DFT results

1. rock-salt NaBr (Fm-3m): r2SCAN-L volume per atom 25.8 Å^3/atom; vs experimental value: volume = 26.64 Å³/atom (diffraction)
2. Ti5Si3 (P63/mcm): AM05 net magnetization 0.00 μB per atom
3. TbScO3 (Pnma): revPBE+D3 volume per atom 12.3 Å^3/atom; vs experimental value: volume = 12.39 Å³/atom (diffraction)
4. CsCl-type cobalt aluminide: optB86b-vdW bulk modulus B 187 GPa; vs experimental value: bulk modulus = 162 GPa
5. Cu2Sb-type dimanganese antimonide: PBEsol volume per atom 15.4 Å^3/atom; vs experimental value: volume = 18.17 Å³/atom (diffraction)
6. delta-erbium(III) sulfide (P21/m): HSE06 a 10.077 angstrom, lattice parameter b 3.981 angstrom, unit cell dimension c 17.466 angstrom, crystallographic angle β 98.64 degrees
7. chalcopyrite copper gallium telluride: SCAN calculated band gap 0.52 eV; vs experimental value: band gap = 1.24 eV (300 K, p-type)
8. Heusler SnMnRh2: PET-OMat (a learned potential that was trained on PBE), at its own relaxed structure and not DFT's formation energy per atom -0.41 eV per atom
9. BaSrTi2O6 (Fm-3m): SCAN formation energy per atom -3.46 eV per atom
10. Fe7C3 (Pnma): optB88-vdW formation energy per atom 0.04 eV per atom
11. LBO (lithium triborate) (Pna21): SCAN a 8.358 angstrom, lattice parameter b 7.333 angstrom, unit cell dimension c 5.173 angstrom; vs experimental value: a = 8.501, b = 7.404, c = 5.211 Å (198 K, diffraction, on the paper's own axes)
12. zircon-type lutetium orthovanadate (I41/amd): r2SCAN0 volume per atom 12.6 Å^3/atom; vs experimental value: volume = 12.80 Å³/atom (298 K, diffraction)